First-principles data

formula	symmetry	system	functional	remark	surface energy [J/m2]	measured
molybdenum (Mo)	-	(110) facet, 11.0 Å slab	spline MEAM (force field)	-	2.62	Mo (Im-3m): mean surface energy = 3 J/m²
orthorhombic niobium vanadium silicide NbV2Si6	C222, #21	(001) facet, 19.3 Å slab	PET-OMAD-S (machine-learned potential)	-	2.19	-
monoclinic HfO2	P21/c	(001) surface, 10.5 Å film	PW91	doubtful: it includes the strain energy of another functional's geometry	1.46	-
Hf2Pd	I4/mmm	(100) surface, 6.5 Å film	r²SCAN+D3(BJ)	doubtful: it includes the strain energy of another functional's geometry	2.44	-